DFT results

Calculations on GeSe (germanium selenide) (space group #58) with r2SCAN+D4 yield an average volume per atom of 24 Å³/atom. When GeSe (Pnma) is measured, the volume is 22.57 Å³/atom (diffraction).
With r²SCAN, we obtain for Be1 Ge1 N40 Si29 (space group #1) an average volume per atom of 10 Å³/atom.
With r²SCAN, we obtain for Cu2 Ni1 Sr3 (space group #63) an average volume per atom of 27 Å³/atom.
With r²SCAN, we obtain for Au1 B1 Ge29 Ni26 Pt5 Si2 (space group #6) an average volume per atom of 14 Å³/atom.
Calculations on H1 N36 Ta36 (space group #6) (without spin polarization) with r²SCAN yield an average volume per atom of 11 Å³/atom.
With r²SCAN, we obtain for Te1 V7 (space group #210) an average volume per atom of 14 Å³/atom.
Calculations on La3Ga5SiO14 (langasite) (space group #143) with r²SCAN yield an average volume per atom of 13 Å³/atom.
Calculations on KTl3MnV2TeO12 (space group P1) with r²SCAN yield an average volume per atom of 16 Å³/atom.